BiTaSrO6 (P312, trigonal) by MACE-MPA-0 (machine-learned potential) (remark: without LO-TO splitting) -> top zone-centre optical mode 675 cm-1
L10 CuAu (P4/mmm, tetragonal), -4.5% biaxial strain in the (100) plane by MACE-MPA-0 (machine-learned potential) -> volume per atom 15.0 Å^3/atom [experiment: unstrained CuAu (P4/mmm): volume = 14.39 Å³/atom (diffraction)]